{"compound": "In3PSb2", "space_group": "I-4m2", "method": "PBE", "volume [Å³ per atom]": 33.2}
{"compound": "α-CsSnI3", "space_group": "Pm-3m", "system": "+1% uniaxial strain along [001]", "method": "SevenNet-l3i5 (machine-learned potential)", "volume [Å³ per atom]": 50.0, "measured": "unstrained CsSnI3 (Pnma): volume 43.59 Å³/atom (300 K, diffraction)"}
{"compound": "Nb2CN", "space_group": "P3m1", "method": "PBE", "volume [Å³ per atom]": 13.7}
{"compound": "GaAlN2", "space_group": "R3m", "system": "R3m order with 12% unlike pairs", "method": "SevenNet-0 (machine-learned potential)", "volume [Å³ per atom]": 11.2}
{"compound": "Zn7S4Se3", "space_group": "R3m", "system": "+0.75% biaxial strain in the (0001) plane", "method": "PBEsol", "volume [Å³ per atom]": 20.8}
{"compound": "LiMg6AlO8", "space_group": "P4/mmm", "method": "MACE-MPA-0 (machine-learned potential)", "volume [Å³ per atom]": 9.4}
{"compound": "Sn3SiO8", "space_group": "R-3", "system": "+1% [11-20] uniaxial strain", "method": "r2SCAN", "volume [Å³ per atom]": 10.1}
{"compound": "ZrPbSi2O8", "space_group": "Pmmm", "system": "at 5 GPa", "method": "PET-MAD-S 1.6 (machine-learned potential)", "volume [Å³ per atom]": 10.6}
{"compound": "NiFe", "space_group": "C2/m", "method": "SevenNet-l3i5 (machine-learned potential)", "volume [Å³ per atom]": 11.5, "measured": "NiFe (P4/mmm): volume 11.49 Å³/atom (diffraction)"}
{"compound": "CaAgAs", "space_group": "P-62m", "system": "-0.8% biaxial strain in the (0001) plane", "method": "PBE", "volume [Å³ per atom]": 21.6, "measured": "unstrained CaAgAs (P-62m): volume 21.32 Å³/atom (diffraction)"}
{"compound": "SrCaHf2O6", "space_group": "P4/mmm", "method": "SevenNet-0 (machine-learned potential)", "volume [Å³ per atom]": 14.0}
{"compound": "Fe2Pt2Pd3", "space_group": "I4/mmm", "method": "MACE-MPA-0 (machine-learned potential)", "volume [Å³ per atom]": 14.6}